Crystal  Symmetry  System  Functional  Remark  Result  expt.
SbBiSeTe₂  -  sheet  DFT (LDA)  doubtful  ionization energy 5.29 eV  -
monoclinic Sn₄S₂TeSe  Pm, no. 6  +1.2% isotropic strain within the (001) plane  mBJ  -  direction-averaged hole mass mh (harmonic mean) 0.485 m_e  -
MoSeTe  -  sheet  rSCAN  -  theoretical smallest valence-to-conduction band gap at the same k-point 0.372 eV  -
monoclinic AlNbO₄  -  -3% isotropic strain within the (001) plane  DFT-PBE  without LO-TO splitting  highest optical phonon frequency at Γ 915 cm^-1  -
hexagonal NbSe₂  P6₃/mmc, no. 194  at p = 1 GPa  PBE+D3(BJ)  -  ΔV/V0 -1.873 %  -
hexagonal MnPtGa  P63/mmc  -  DFT-PBE  -  ΔEf -0.45 eV atom⁻¹  -
NiAl  R-3m  -0.8% uniaxial strain along [1-100]  DFT-PBEsol  -  cell parameter along the c axis 11.59 angstrom; D_calc 5.848 g/cm3; mean distance to the closest neighbouring atom 2.480 angstrom; shortest bond length from Al to its first coordination sphere 2.480 angstrom; longest Al bond length in the first coordination shell 2.713 angstrom; average lateral strain 0.272 %  unstrained NiAl (B2, Pm-3m): density = 5.9 g/cm³ (approximate)
HfZrO4  P-4m2  +2.4% uniaxial strain along [001]  DFT-PBEsol  -  average lateral strain -0.249 %  -
AlTa2C3  Cmcm  -  DFT-PBE  doubtful: it includes the strain energy of another functional's geometry  ΔEf -0.38 eV atom⁻¹  -
rocksalt InTe  -  at p = 1 GPa  PET-OMat-S (machine-learned potential)  -  volume 30.5 Å^3/atom  InTe (Fm-3m) at ambient pressure: volume = 29.22 Å³/atom (diffraction)
orthorhombic TiHf₂NbS₈  Cmm2, no. 35  -  DFT-r2SCAN  -  D_calc 4.901 g/cm3; mean distance to the closest neighbouring atom 2.418 angstrom; lattice parameter a 8.454 angstrom; b 8.524 angstrom; cell parameter along the c axis 7.092 angstrom; average distance from the S site to its 3 nearest neighbors 2.485 angstrom  -
monoclinic In₃B₅N₈  C2, no. 5  -  BLYP  doubtful: it includes the strain energy of another functional's geometry  ΔEf -0.49 eV atom⁻¹  -
tetragonal Ti₅CoSb₂  I4/mcm, no. 140  +1.5% isotropic strain within the (100) plane  r2SCAN+rVV10  -  DOS within ~0.4 eV of EF 1.192 states/eV per atom  -
trigonal VSnS₄  P3m1, no. 156  -  PBE+D3(BJ)  -  magnetic moment per atom 0.17 μ_B/atom  -
trigonal MgSnPbBr₆  P312, no. 149  at p = 2 GPa  DFT-PBEsol  -  ΔV/V0 -5.262 %  -
orthorhombic MgSnSiO₅  Amm2, no. 38  [001] axis strained uniaxially by +1.6%  PET-MAD-S 1.6 (machine-learned potential)  -  strain energy Es 1.851 meV/atom; applied uniaxial stress (σ > 0 for tension) 3.361 GPa  -